First-principles data

formula & symmetry & case & functional & remark & result & experimental value \\
\hline
LiZnGe & F-43m & - & AM05 & - & bulk modulus B$_0$ 48 GPa & - \\
tetragonal SnGeSeTe & P4mm, No. 99 & - & SOGGA11 & - & lowest optical phonon frequency at Γ (imaginary shown as negative) 47.49 cm^-1 & - \\
tetragonal BaCu$_2$BP & I4mm, No. 107 & - & HISS & - & average volume per atom 17.7 Å³ per atom & - \\
cubic Mo$_6$CoCu & Pm$\bar{3}$, No. 200 & - & HISS & - & magnetic moment 0.36 Bohr magnetons per atom & - \\
ScTi2Zn6 & P6/mmm & on the lattice of ScZr2Zn6 & HSE06 & - & calculated E$_{gap}$ 0.00 eV & - \\
trigonal Ga$_2$Al$_2$N$_3$As & P3m1, No. 156 & at p = 20 GPa & HSE06 & - & lowest optical phonon frequency at Γ (imaginary shown as negative) -31.43 cm^-1 & - \\
trigonal MgCd$_2$Zn$_3$Te$_6$ & P3m1, No. 156 & - & B3LYP & - & average volume per atom 33.4 Å³ per atom & - \\
rhombohedral LaZnPO & R$\bar{3}$m, No. 166 & under uniaxial strain of -3% in the [11$\bar{2}$0] direction & HSE06 & - & calculated minimum direct energy gap 1.947 eV; E$_{strain}$ 8.081 meV per atom; longitudinal stress in uniaxial tension (+) or compression (−) -4.681 GPa & unstrained LaZnPO (P4/nmm): band gap 1.5 eV (approximate) \\
monoclinic In$_2$CuGa$_3$O$_6$ & C2/m, No. 12 & biaxial ε$_∥$ = -3%, (001) plane & MACE-MPA-0 (machine-learned potential) & - & E$_{strain}$ 22.67 meV per atom; avg. in-plane stress (+ = tension) -10.14 GPa & - \\
M'-GdTaO$_4$ & - & - & HSE06 & - & magnetic moment 1.17 Bohr magnetons per atom & GdTaO4 (C2/c): saturation moment per atom 1.147 μB (powder, saturating magnetisation at 2 K and 9 T) \\
orthorhombic PtGe$_2$ & Pnnm, No. 58 & biaxial ε$_∥$ = +1%, (001) plane & r2SCAN & - & unit-cell edge length a 5.822 Å; b lattice parameter 6.294 Å; c 2.921 Å; volumetric mass density 10.56 g cm⁻³; mean distance to the closest neighbouring atom 2.521 Å; shortest bond length from Ge to its first coordination sphere 2.515 Å & PtGe2 (Pnnm): a = 5.779, b = 6.197, c = 2.914 Å (diffraction, on the paper's own axes) \\
trigonal SiBiSe$_3$ & P$\bar{3}$1m, No. 162 & cell parameters taken from SiBiTe$_3$ & PET-OMAD-S+D3(BJ) (machine-learned potential) & without LO-TO splitting & highest Γ-point phonon frequency 525 cm^-1 & - \\
hexagonal FeGeN$_2$ & P6$_3$/mmc, No. 194 & - & PET-OMat-S (machine-learned potential) & without LO-TO splitting & highest Γ-point phonon frequency 691 cm^-1 & - \\
rhombohedral LuCuO$_2$ & R$\bar{3}$m, No. 166 & - & SevenNet-0 (machine-learned potential) & - & average volume per atom 14.6 Å³ per atom & - \\
Ga4PAs2Sb & P-42m & - & r2SCAN & - & hole effective mass (harmonic mean over directions) 0.118 mₑ; polycrystalline shear modulus in the Voigt-Reuss-Hill approximation 45.61 GPa; modulus of elasticity (Hill average) 112.5 GPa; C$_{11}$ 115.2 GPa; C$_{12}$ 48.02 GPa & - \\
Ag2HgGeS3Te & Cm & - & r2SCAN & - & average volume per atom 25.0 Å³ per atom & - \\
rhombohedral PdHgF$_6$ & R$\bar{3}$, No. 148 & - & PBEsol+U & - & calculated minimum direct energy gap 1.554 eV & - \\
Ga3PSb2 & I-4m2 & at 1.5 GPa & r2SCAN & without LO-TO splitting & highest Γ-point phonon frequency 331 cm^-1 & - \\
tetragonal ordered Cs$_{0.5}$Rb$_{0.5}$Au & P4/mmm, No. 123 & - & PET-OMAD-S (machine-learned potential) & - & bulk modulus B$_0$ 16 GPa & - \\
monoclinic CsAuO$_2$ & C2/m, No. 12 & - & PBEsol & without LO-TO splitting & highest Γ-point phonon frequency 566 cm^-1 & - \\
trigonal GaAl$_3$N$_3$As & P3m1, No. 156 & - & PET-OMAD-S (machine-learned potential) & - & average volume per atom 13.1 Å³ per atom & - \\
tetragonal Sr$_2$CaBN$_3$ & P4/mmm, No. 123 & - & PET-OMAD-S (machine-learned potential) & without LO-TO splitting & highest Γ-point phonon frequency 1666 cm^-1 & - \\
cubic Ba$_6$In$_2$ON & Fm$\bar{3}$m, No. 225 & - & MACE-MPA-0 (machine-learned potential) & - & bulk modulus B$_0$ 31 GPa & - \\
monoclinic InGaS$_2$Se & Cm, No. 8 & - & PBEsol & without LO-TO splitting & highest Γ-point phonon frequency 321 cm^-1 & - \\